Calculated properties

Compound  Space group  Case  experimental value  Functional  Remark  Result
rhombohedral Ag$_{2}$TaNbO$_{6}$  No. 148  ε_[0001] = +2%, uniaxial  -  PBEsol  doubtful  hole mass (harmonic mean over directions) 1.534 m_e
sphalerite-type CdTe  -  -  volume 34.01 Å³/atom (diffraction)  MACE-MPA-0 (machine-learned potential)  -  volume 36.8 Å³ per atom
monoclinic As$_{2}$Sb$_{2}$SeTe$_{5}$  No. 6  -  -  MACE-MPA-0 (machine-learned potential)  doubtful: it includes the strain energy of another functional's geometry  formation energy -0.07 eV per atom
rhombohedral Sn$_{2}$Pb$_{3}$Ge$_{5}$  No. 160  -  -  PET-OMAD-S (machine-learned potential)  without LO-TO splitting  highest zone-center phonon frequency 209 cm⁻¹